Simulation summary

At the HISS level, a (11-20)-oriented rhombohedral CsAuF6 surface (space group R-3) (11.9-Å-thick slab) shows an electron affinity of 5.94 eV.
According to GGA-PBEsol, the (100) surface of Pt4Ni3Sn (space group I4/mmm) (3.9 Å film) has an average nearest-neighbor distance ⟨dNN⟩ of 2.550 Å, a height difference between the highest and lowest nuclei in the film of 2.927 Å and a shortest interatomic distance d_min of 2.504 Å.
At the r²SCAN level, a neutral vacancy on the molybdenum sublattice (V_Mo) in tetragonal Zr2MoAu (space group P4/mmm) (supercell size: 32 atoms) shows a D(E) averaged from about 0.4 eV below to about 0.4 eV above EF of 0.755 states/eV per atom.
At the PET-MAD-S 1.6 (machine-learned potential) level, Ta8RuAlC6 (space group P-6m2) shows a B0 of 211 GPa.
At the r²SCAN level, a (10-10)-oriented hexagonal Ca3IrAl3Si2 surface (space group P-62m) (17.8-Å-thick slab) shows a surface energy γ of 1.09 J/m^2.
At the DFT-LDA level, In3Te4 (space group R-3m) shows a D(E) averaged from about 0.4 eV below to about 0.4 eV above EF of 0.282 states/eV per atom.
In experiments on TaPt (phase not stated), the band gap is 0 eV (a metal, no gap). At the HSE level, tetragonal TaPt (space group P4/mmm) shows a calculated E_gap of 0.00 eV.
According to r2SCAN+D3(BJ)+SOC, a (010)-oriented monoclinic BaPtAuBiSb surface (space group P21/m) (9.6-Å-thick slab) has a work function φ of 3.71 eV.
According to r2SCAN+D3(BJ)-ATM, the (101) surface of LaIrSbO (space group P4/nmm) (7.6 Å film) has a surface energy γ of 1.17 J/m^2.
At the HSE level, a substitutional titanium impurity at the indium site (Ti_In) in InP (1/16 substitution) shows a calculated HOMO-LUMO gap of 0.804 eV, a total spin magnetic moment of the cell of 1 Bohr magnetons and a largest local magnetic moment (spin contribution) of 0.840 Bohr magnetons.
According to vdW-DF-cx, triclinic Bi3SbP4S4 (space group P1) (remark: doubtful: it includes the strain energy of another functional's geometry) has a SbPS–BiPS mixing energy (P1 endmembers as reference) of 3.398 meV/atom.
According to DFT-LDA, a (100)-oriented tetragonal BaRh2Zn2 surface (space group I4/mmm) (11.2-Å-thick slab) (remark: doubtful: it includes the strain energy of another functional's geometry) has a surface energy γ of 1.21 J/m^2.
According to DFT-LDA, a (100)-oriented tetragonal V2Sn surface (space group I4/mmm) (8.1-Å-thick slab) has a D(E) averaged from about 0.2 eV below to about 0.2 eV above EF of 0.914 states/eV per atom.
At the PET-MAD-S 1.6 (machine-learned potential) level, a (100)-oriented tetragonal BaGaSbF surface (space group P4/nmm) (9.6-Å-thick slab) shows a surface energy γ of 0.35 J/m^2.
When bulk Ag (Fm-3m) is measured, the band gap is 0 eV (a metal, no gap). At the r²SCAN level, a (311)-oriented Ag surface (9.8-Å-thick slab) shows a calculated E_gap of 0.00 eV.
At the HSE12s level, a thin (10-10)-oriented layer of ordered TaW4.5Mo0.5 (roughly 8 Å in thickness, a {211} face of the cubic parent, outermost tungsten substituted with cobalt) shows a calculated E_gap of 0.00 eV.